HSE06@PBE predicts that Pb₂ZrSnO₆ (Amm2) has a computed band gap Eg of 3.39 eV.
PBEsol gives Sc₂In₂AlN₅ (R3m) (+2.4% biaxial strain in the (0001) plane) a computed band gap Eg of 1.01 eV.
HSE06@PBE gives K2SbNbO6 (Fm-3m) a computed band gap Eg of 4.26 eV.
GW (G0W0@PBE) gives Li₄Br₃Cl (Pm3̄m) (+2.25% shear strain between [001] and [110]) a computed band gap Eg of 7.36 eV.
PBE gives HfZrO₄ (Pc) a computed band gap Eg of 3.95 eV.
r2SCAN predicts that Cu₈SbAs₃ (Amm2) (-1% biaxial strain in the (010) plane) has a computed band gap Eg of 0.00 eV.
HSE06 gives Cd₂SeSO₈ (Amm2) (on the lattice of Cu2SeSO8) a computed band gap Eg of 4.66 eV.
HSE06@PBE predicts that AlGaAsP (Pmm2) (-2.4% biaxial strain in the (010) plane) has a computed band gap Eg of 1.73 eV.
PBEsol predicts that TeMoO₆ (P4/mbm) (at 20 GPa) has a computed band gap Eg of 0.79 eV.
RPBE+D3 gives P₄S₃Se₃ (Cm) (-2.4% biaxial strain in the (001) plane) a computed band gap Eg of 0.00 eV.
HSE06@PBE predicts that HfSiO4 (P-3m1) (at 2 GPa) has a computed band gap Eg of 5.39 eV. When HfSiO4 (amorphous) at ambient pressure is measured, the band gap is 6.0 eV.
SCAN predicts that InFeO₃ (P6₃/mmc) (+3.6% shear strain between [0001] and [11-20]) has a computed band gap Eg of 0.00 eV.
HSE06@PBE predicts that WMoS₄ (P6̄m2) (at 6 GPa) has a computed band gap Eg of 0.94 eV. In experiments on WMoS4 (alloy, P63/mmc) at ambient pressure, the band gap is 1.4 eV (photoluminescence at ambient conditions).
revPBE predicts that Ru₂Ni (Fm3̄m) has a computed band gap Eg of 0.00 eV.
GW (G0W0@PBE) predicts that HfTiO₄ (I4̄m2) (+2.4% biaxial strain in the (001) plane) has a computed band gap Eg of 3.72 eV. As measured, HfTiO4 (orthorhombic, Pbcn) has an optical gap of 3.42 eV (film, annealed, indirect allowed transition, XPS Hf:Ti 0.38:0.62, optical absorption).
HSEsol gives In₃NPAs (P3m1) a computed band gap Eg of 0.00 eV.
PW91 predicts that Hg₂SSe (P3m1) has a computed band gap Eg of 0.00 eV.
PBE predicts that a two-dimensional crystal of Hf₂TaS₂Se₄ has a computed band gap Eg of 0.00 eV.
rev-vdW-DF2 predicts that PdNiGe2 (Pmn21) (+0.75% biaxial strain in the (001) plane) has a computed band gap Eg of 0.00 eV.
rev-vdW-DF2 gives Ge₂Sb₂SeTe₄ (Cm) (-1.6% biaxial strain in the (001) plane) a computed band gap Eg of 0.00 eV. In the lab, Ge2Sb2SeTe4 (alloy, R-3m) shows a band gap of 0.59 eV (film, FTIR reflectance and ellipsometry).
HSE06@PBE predicts that HfSi₂O₆ (C222) (+3.6% shear strain between [100] and [010]) has a computed band gap Eg of 6.74 eV.
PBE predicts that HfTi₄Cr₂N₇ (R3m) has a computed band gap Eg of 0.00 eV.
HSE06@PBE gives InGaAl₂O₆ (R3) a computed band gap Eg of 4.94 eV.
HSE06 gives MgZnO2 (Cm) (Cm order with 56% unlike pairs) a computed band gap Eg of 3.69 eV. Measurements on Mg0.5Zn0.5O (alloy) find a band gap of 4.5 eV (film, metastable solid solution).